Computed values

compound  symmetry  experiment  method  remark  result
NaAg3TiS4  No. 215  -  PBEsol  -  stiffness matrix element C44 9.39 GPa; ν_H 0.353; polycrystalline P-wave velocity 3.755 km/s; S-wave velocity of the polycrystalline material 1.788 km/s; Debye characteristic temperature from elastic data 210.0 K
LiNaSO4  No. 82  -  MACE-MPA-0 (machine-learned potential)  -  stiffness matrix element C44 14.49 GPa; ν_H 0.337; polycrystalline P-wave velocity 5.117 km/s; S-wave velocity of the polycrystalline material 2.537 km/s; Debye characteristic temperature from elastic data 350.4 K
Hf3C2N  P-3m1  -  MACE-MPA-0 (machine-learned potential)  -  stiffness matrix element C44 191.0 GPa; ν_H 0.217; polycrystalline P-wave velocity 6.369 km/s; S-wave velocity of the polycrystalline material 3.830 km/s; Debye characteristic temperature from elastic data 547.6 K
Ti3CN2  No. 164  -  PET-OMAD-S (machine-learned potential)  -  stiffness matrix element C44 199.0 GPa; ν_H 0.228; polycrystalline P-wave velocity 9.633 km/s; S-wave velocity of the polycrystalline material 5.719 km/s; Debye characteristic temperature from elastic data 891.3 K
YPd6Al  P4/mmm  -  MACE-MPA-0 (machine-learned potential)  -  stiffness matrix element C44 64.06 GPa; ν_H 0.342; polycrystalline P-wave velocity 4.610 km/s; S-wave velocity of the polycrystalline material 2.259 km/s; Debye characteristic temperature from elastic data 296.6 K
MoNi  No. 129  -  EAM (force field)  doubtful: it relaxed to a cell whose proportions differ from the given one's by over 8%  stiffness matrix element C44 93.42 GPa; ν_H 0.286; polycrystalline P-wave velocity 5.272 km/s; S-wave velocity of the polycrystalline material 2.884 km/s; Debye characteristic temperature from elastic data 399.0 K
SrBaNI  P-6m2  -  PET-OMat-S (machine-learned potential)  -  stiffness matrix element C44 18.77 GPa; ν_H 0.270; polycrystalline P-wave velocity 3.562 km/s; S-wave velocity of the polycrystalline material 1.998 km/s; Debye characteristic temperature from elastic data 212.9 K
ordered Pd2Ge0.5Si0.5  No. 123  -  r²SCAN  -  stiffness matrix element C44 51.21 GPa; ν_H 0.353; polycrystalline P-wave velocity 5.022 km/s; S-wave velocity of the polycrystalline material 2.391 km/s; Debye characteristic temperature from elastic data 318.4 K
AgCr4NiS8  No. 216  -  PBEsol  doubtful  stiffness matrix element C44 34.63 GPa; maximum atom-resolved spin moment 2.449 μ_B; ν_H 0.332; polycrystalline P-wave velocity 5.424 km/s; S-wave velocity of the polycrystalline material 2.722 km/s; Debye characteristic temperature from elastic data 357.0 K
Ga2GeS  No. 166  -  PET-OMat-S (machine-learned potential)  -  stiffness matrix element C44 25.48 GPa; ν_H 0.332; polycrystalline P-wave velocity 3.968 km/s; S-wave velocity of the polycrystalline material 1.990 km/s; Debye characteristic temperature from elastic data 248.3 K
Ti3Ru2Ga  No. 123  -  MACE-MPA-0 (machine-learned potential)  -  stiffness matrix element C44 69.47 GPa; ν_H 0.354; polycrystalline P-wave velocity 5.404 km/s; S-wave velocity of the polycrystalline material 2.571 km/s; Debye characteristic temperature from elastic data 348.9 K
InGa2AlSb4  P-42m  -  optB88-vdW  -  stiffness matrix element C44 29.30 GPa; ν_H 0.265; estimated Vickers hardness (empirical correlation) 3.534 GPa; polycrystalline P-wave velocity 3.834 km/s; S-wave velocity of the polycrystalline material 2.167 km/s; Debye characteristic temperature from elastic data 226.0 K
In6PBi4Sb  No. 156  -  PBEsol  -  stiffness matrix element C44 13.62 GPa; ν_H 0.319; polycrystalline P-wave velocity 3.046 km/s; S-wave velocity of the polycrystalline material 1.571 km/s; Debye characteristic temperature from elastic data 159.9 K
TiAu3In2  P4/mmm  -  MACE-MPA-0 (machine-learned potential)  -  stiffness matrix element C44 11.37 GPa; ν_H 0.436; polycrystalline P-wave velocity 2.745 km/s; S-wave velocity of the polycrystalline material 0.922 km/s; Debye characteristic temperature from elastic data 115.9 K
LiTaOsSi  No. 216  -  PBEsol  -  stiffness matrix element C44 144.3 GPa; ν_H 0.297; polycrystalline P-wave velocity 5.361 km/s; S-wave velocity of the polycrystalline material 2.882 km/s; Debye characteristic temperature from elastic data 400.8 K
Hg4SSeTe2  No. 121  -  PBEsol  -  stiffness matrix element C44 16.56 GPa; ν_H 0.375; polycrystalline P-wave velocity 2.870 km/s; S-wave velocity of the polycrystalline material 1.284 km/s; Debye characteristic temperature from elastic data 137.8 K
Zn3Se2Te  No. 156  -  Stillinger-Weber (force field)  -  stiffness matrix element C44 25.52 GPa; ν_H 0.316; polycrystalline P-wave velocity 4.731 km/s; S-wave velocity of the polycrystalline material 2.452 km/s; Debye characteristic temperature from elastic data 280.4 K
CaHgI2  R-3m  -  PET-OMat-S (machine-learned potential)  -  stiffness matrix element C44 0.68 GPa; ν_H 0.256; polycrystalline P-wave velocity 1.347 km/s; S-wave velocity of the polycrystalline material 0.772 km/s; Debye characteristic temperature from elastic data 69.93 K
In3B4P6As  No. 160  -  PET-OMat-S (machine-learned potential)  -  stiffness matrix element C44 42.50 GPa; ν_H 0.284; estimated Vickers hardness (empirical correlation) 6.547 GPa; polycrystalline P-wave velocity 5.715 km/s; S-wave velocity of the polycrystalline material 3.139 km/s; Debye characteristic temperature from elastic data 401.4 K
MgSnN2  No. 156  -  PET-OMAD-S (machine-learned potential)  -  stiffness matrix element C44 49.82 GPa; ν_H 0.289; polycrystalline P-wave velocity 6.307 km/s; S-wave velocity of the polycrystalline material 3.434 km/s; Debye characteristic temperature from elastic data 472.6 K
Zr2RuN3  No. 164  -  PET-OMat-S (machine-learned potential)  -  stiffness matrix element C44 157.9 GPa; ν_H 0.277; polycrystalline P-wave velocity 7.435 km/s; S-wave velocity of the polycrystalline material 4.130 km/s; Debye characteristic temperature from elastic data 612.2 K
Cd4Zn2SSe5  No. 156  -  PET-OMat-S (machine-learned potential)  -  stiffness matrix element C44 15.90 GPa; ν_H 0.336; polycrystalline P-wave velocity 3.754 km/s; S-wave velocity of the polycrystalline material 1.865 km/s; Debye characteristic temperature from elastic data 207.3 K
LiNbO3-type MgSiO3  -  MgSiO3 (Pbca): Poisson's ratio 0.215 (295 K, Voigt-Reuss-Hill average of measured elastic constants); MgSiO3 (perovskite, Pnma): longitudinal speed of sound 10.94 km/s (298 K), transverse speed of sound 6.57 km/s (298 K, Brillouin scattering); MgSiO3 (phase not stated): Debye temperature 710 K  PET-OMat-S (machine-learned potential)  -  stiffness matrix element C44 125.5 GPa; ν_H 0.239; polycrystalline P-wave velocity 10.11 km/s; S-wave velocity of the polycrystalline material 5.924 km/s; Debye characteristic temperature from elastic data 953.2 K
Ta4Mo3  No. 191  -  SevenNet-l3i5 (machine-learned potential)  -  stiffness matrix element C44 36.88 GPa; ν_H 0.411; polycrystalline P-wave velocity 4.603 km/s; S-wave velocity of the polycrystalline material 1.786 km/s; Debye characteristic temperature from elastic data 231.6 K